Simulation summary

PtRbCsH4 [I-4m2, tetragonal], +1% uniaxial strain parallel to [100]; optB88-vdW; mean atomic volume 22.1 Å³/atom
C14H14N4O6 [P-1, triclinic], at p = 4.5 GPa; r2SCAN+D3(BJ); me* 2.58 m₀
C6H2Br2N2O [P2_12_12_1, orthorhombic], at p = 2 GPa; r2SCAN+D3(BJ); lowest optical-branch frequency at the BZ center (negative for an imaginary mode) 22.23 cm⁻¹
AlAgSe2O8 [C2/m, monoclinic]; HSE06; min. Ag–1NN distance 2.322 angstrom; first-shell Ag bond distance (max.) 2.322 angstrom
TiVCr2N4 [Pmmm]; r2SCAN; mean atomic volume 9.2 Å³/atom
IrGe [P6_3mc, hexagonal]; optB88-vdW; mean atomic volume 21.5 Å³/atom; vs measured: IrGe (Pnma): volume = 15.37 Å³/atom (diffraction)
ZnBe4Se5 [I-4m2, tetragonal]; GFN1-xTB (tight binding); B0 77 GPa
Rh4BiP3S4 [P1], P1 order with 42% unlike pairs; PET-OMAD-S+D3(BJ) (machine-learned potential); shear sound speed (polycrystalline) 3.455 km s⁻¹; elastic Debye temperature θD 459.6 K
Al5CoNbTi3 [P4mm, tetragonal]; r2SCAN-L; mean density of states in a window of roughly ±0.2 eV centred on EF 0.727 states/eV per atom
WV2CrN4 [P-6m2, hexagonal], +3% uniaxial strain parallel to [0001]; PBEsol; mean density of states in a window of roughly ±0.2 eV centred on EF 0.541 states/eV per atom; total energy per atom referenced to zero strain 18.66 meV atom⁻¹; uniaxial stress (+ tensile, − compressive) 23.09 GPa
Al2Cr [P6/mmm, hexagonal]; PBEsol (remark: doubtful); average vF 2.270 10⁵ m/s
CdTiSi2O7 [C2], on the lattice of CdZrSi2O7; HSE06; calculated lowest direct band-gap energy E_dir 4.261 eV; optical transition energy (median) 9.508 eV